First-principles data

Within r²SCAN shifted to the HSE06 gap, Pb₅As₃O₉Cl in P6₃/m is found to have a static index of refraction (electronic only) of 2.18, an electronic contribution to the dielectric constant of 4.76, a refractive index at 589 nm of 2.27, a long-wavelength birefringence of 0.027, a birefringence value (Δn) at λ = 589 nm of 0.021 and an Abbe coefficient of 19. In experiments on it, the refractive index is 2.3634 (finnemanite, single crystal, at 486 nm, in the basal plane) and the size of the birefringence is 0.01 (finnemanite, single crystal, at 589 nm). Within r2SCAN, Zr₂Cu₂Ag in P4/mbm is found to have a shortest Cu–Cu bond length of 2.51 angstrom, a nearest-neighbour Zr–Cu distance of 2.68 angstrom and a nearest-neighbour Cu–Ag distance of 2.78 angstrom. Within r2SCAN, MgPt₂In in P4/mmm is found to have an interband ε2 at 0.5 eV of 26, an interband ε2 at 0.75 eV of 17, an interband ε2 at 1 eV of 13, an interband ε2 at 1.25 eV of 13, an interband ε2 at 1.5 eV of 12 and an interband ε2 at 2 eV of 13. Mo₂CoPt₈ in C2/m was studied in r2SCAN, where its ρλ along the worst axis equals 15.9 ×10⁻¹⁶ Ω m² and its spin polarization of the current equals -1 %. Within r2SCAN, Zr₂WRu₅B₂ in P4/mbm is found to have an average interband dielectric loss factor ε″ over the 800–2500 nm band of 15. Ru₅PdGa₆ in Immm was studied in r2SCAN, where its mean atoms-in-molecules (AIM) charge on Ru equals -0.59 e, its mean atoms-in-molecules (AIM) charge on Pd equals -0.53 e and its mean atoms-in-molecules (AIM) charge on Ga equals 0.58 e. m-gallium(II) telluride was studied in r²SCAN+rVV10, where its effective mass of holes in the a direction equals 0.24 m_e, its effective mass of holes in the b direction equals 1.0 m_e and its effective mass of holes along c* equals 4.2 m_e. Measurements on it find a hole mass of 0.6 m_e (single crystal, density-of-states mass from a fit to Hall data). NaCa2PbCl8 in P2/m was studied in HSE06, where its calculated minimum direct energy gap equals 0.89 eV and its calculated Eg (with SOC) equals 0.84 eV. Mg5Zr in P-1 was studied in r2SCAN, where its L* value equals 84, its CIELAB red-green coordinate a* equals 0.00, its CIE 1976 b* coordinate equals -3 and its C* (CIELAB color) equals 3. TiCu₄ZnGa₂ in P4/mmm was studied in r2SCAN, where its elastic tensor component C11 equals 229 GPa, its elastic tensor component C12 equals 67.6 GPa, its elastic tensor component C13 equals 121 GPa, its elastic tensor component C33 equals 163 GPa, its elastic tensor component C44 equals 80.6 GPa and its elastic tensor component C66 equals 38.2 GPa. Ti₂SiAs₃ in P4̄m2 was studied in r2SCAN, where its average QTAIM atomic volume of Ti equals 10.0 Å3, its average QTAIM atomic volume of Si equals 15.1 Å3 and its average QTAIM atomic volume of As equals 20.6 Å3. LaAu₄Zn₆ in P6̄m2 was studied in r2SCAN, where its real part of the dielectric constant at a wavelength of 633 nm equals -18 and its ε2 at 633 nm equals 15. Within r²SCAN+rVV10, CdBeTe2 in Pmc21 is found to have a ΔEf of -0.4 eV per atom. Within HSE06, BiNiTe in Pmn21 is found to have a calculated band gap Eg of 0.0 eV. La₂Ir₄InGe₃ in P4̄m2 was studied in r2SCAN, where its interband ε2 at 3 eV equals 15 and its interband ε2 at 5 eV equals 9.3. Within r²SCAN+rVV10, C13H6S12 in P-1 is found to have a mean atoms-in-molecules (AIM) charge on C of -0.25 e, a mean atoms-in-molecules (AIM) charge on H of 0.08 e and a mean atoms-in-molecules (AIM) charge on S of 0.23 e. V₂Rh₃Pt₄ in C2/m was studied in r2SCAN, where its average volume per atom equals 14 A^3/atom. MnIn₄SnS₈ in R3m was studied in r2SCAN, where its logarithmic volume derivative of the magnetic moment equals 0.03 and its bulk modulus equals 60.1 GPa. K2Pt(H2O2)(CN)4 in C2/c was studied in r2SCAN, where its nearest-neighbour O–H distance equals 0.99 angstrom, its nearest-neighbour C–N distance equals 1.16 angstrom, its nearest-neighbour Pt–C distance equals 1.98 angstrom and its nearest-neighbour K–O distance equals 2.82 angstrom. TbCd₃ in P6₃/mmc was studied in r2SCAN, where its interband ε2 at 0.5 eV equals 96, its interband ε2 at 0.75 eV equals 65, its interband ε2 at 1 eV equals 42, its interband ε2 at 1.25 eV equals 30, its interband ε2 at 1.5 eV equals 24 and its interband ε2 at 2 eV equals 13. Within r²SCAN+rVV10, MgGeTe₂ in R3̄m is found to have a magnitude of CQ(Ge) of 4.46 MHz, a highest NQR transition frequency for Ge of 0.743 MHz, a tellurium electric field gradient (Vzz) of 1.13 ×10²¹ V/m² and a ηQ(Te) of 0.00. Within r²SCAN+rVV10, Al4(P2S6)3 in C2 is found to have a valence band DOS mass of 3.2 m_e, a Nv at room temperature of 1.4e+20 cm^-3 and a ΔE(VB1–VB2) of 0.01 eV. Within r²SCAN+U, ZnNiCrO(PO₄)₂ in Pnma is found to have a me*[010] of 4.8 m_e and an electron effective mass along the c axis of 19 m_e. Within r2SCAN, Na₂Pd(NO₃)₄ in P2₁/c is found to have an elastic tensor component C46 of 1.5 GPa.